Q: What does rMS-RPBEl give for β-PbF2?
A: The mean atomic volume is 18.2 Å3/atom.
In experiments on it, the volume is 18.02 Å³/atom (diffraction).

Q: What does vdW-DF3-opt2 give for rock salt InN (Fm-3m)?
A: The mean atomic volume is 12.8 Å3/atom.
When InN (P63mc) is measured, the volume is 15.39 Å³/atom (diffraction).

Task: estimate the LDA result for gamma′-TiNi3.
Answer: mean atomic volume 10.9 Å3/atom
Experimentally, TiNi3 (P63/mmc) has a volume of 11.67 Å³/atom (diffraction).

Task: estimate the HSE06 result for Sn6STe5 (P-3m1).
Answer: mean atomic volume 30.7 Å3/atom

Q: What does PET-OMat-S (machine-learned potential) give for Ni3In (P63/mmc)?
A: The mean atomic volume is 13.0 Å3/atom.

Q: What does MACE-MPA-0 (machine-learned potential) give for Ti3Au (P4/mmm)?
A: The mean atomic volume is 17.1 Å3/atom.
Experiment gives Ti3Au (Pm-3m) a volume of 17.83 Å³/atom (diffraction).

Q: What does PET-MAD-S 1.6 (machine-learned potential) give for Nb6InSn (Pm-3) (+2% uniaxial strain along [001])?
A: The mean atomic volume is 18.9 Å3/atom.

Task: estimate the OFR2 result for Ba2CuAgGe6 (Amm2).
Answer: mean atomic volume 21.5 Å3/atom

Q: What does HSE06 give for HfMoVN3 (Imm2)?
A: The mean atomic volume is 10.2 Å3/atom.

Task: estimate the optB88-vdW result for GePb2Te3 (P-3m1) (at 4 GPa).
Answer: mean atomic volume 30.1 Å3/atom

Task: estimate the HSE06 result for ordered Ge0.9Si0.1 (I-4).
Answer: mean atomic volume 22.6 Å3/atom

Task: estimate the PBEsol result for Sr2AlNbO6 (Fm-3m) (+3% uniaxial strain along [111]).
Answer: mean atomic volume 11.9 Å3/atom

Q: What does HSE06 give for Zr2Mo (Fmmm)?
A: The mean atomic volume is 20.6 Å3/atom.

Q: What does r2SCAN give for Sc4SnB2Se (P-6m2)?
A: The mean atomic volume is 18.7 Å3/atom.

Task: estimate the HSE06 result for B3AlN3As (Amm2) (at 1.5 GPa).
Answer: mean atomic volume 8.9 Å3/atom

Task: estimate the MS-PBEl result for Sc2O (Fddd).
Answer: mean atomic volume 16.0 Å3/atom

Task: estimate the r2SCAN+D3(BJ) result for S (Cmme) (at 1 GPa).
Answer: mean atomic volume 22.8 Å3/atom
When S (Fddd) at ambient pressure is measured, the volume is 26.15 Å³/atom (293 K, diffraction).

Q: What does PBEsol give for ScGa2 (P6/mmm)?
A: The mean atomic volume is 17.1 Å3/atom.
As measured, ScGa2 (Imma) has a volume of 18.06 Å³/atom (diffraction).

Task: estimate the r2SCAN result for Li2PtO3 (C2/m).
Answer: mean atomic volume 9.3 Å3/atom

Q: What does r2SCAN give for CsRb2BiF6 (R3)?
A: The mean atomic volume is 22.9 Å3/atom.

Task: estimate the rVV10 result for VZrPtS6 (P3m1).
Answer: mean atomic volume 20.2 Å3/atom

Task: estimate the PET-OMat-S (machine-learned potential) result for Cu3AgSi2Se6 (P1).
Answer: mean atomic volume 22.3 Å3/atom

Task: estimate the HSE06 result for InB4N3As2 (R3m).
Answer: mean atomic volume 10.9 Å3/atom

Task: estimate the PBEsol result for orthorhombic perovskite BiInO3 (Pna21).
Answer: mean atomic volume 14.0 Å3/atom
As measured, it has a volume of 13.99 Å³/atom (diffraction).

Task: estimate the r2SCAN result for Zn3CdSSeTe2 (Cm).
Answer: mean atomic volume 26.1 Å3/atom

Task: estimate the PET-MAD-S 1.6 (machine-learned potential) result for ZnTe (P6422) (+2.25% uniaxial strain along [0001]).
Answer: mean atomic volume 26.2 Å3/atom
In the lab, unstrained ZnTe (F-43m) shows a volume of 28.22 Å³/atom (diffraction).

Task: estimate the SevenNet-0 (machine-learned potential) result for Zr4InC2S (P-6m2).
Answer: mean atomic volume 17.1 Å3/atom

Task: estimate the N12 result for ScAuCu (Cmcm).
Answer: mean atomic volume 17.1 Å3/atom

Q: What does MACE-MPA-0+D3(BJ) (machine-learned potential) give for Y2Br4ICl (Cm)?
A: The mean atomic volume is 35.8 Å3/atom.

Task: estimate the PET-MAD-S 1.6 (machine-learned potential) result for GaB4As5 (Cm).
Answer: mean atomic volume 15.2 Å3/atom

Task: estimate the r2SCAN result for V4CN3 (P2/m).
Answer: mean atomic volume 8.6 Å3/atom

Q: What does MS2 give for BaGaBi (P3m1)?
A: The mean atomic volume is 33.2 Å3/atom.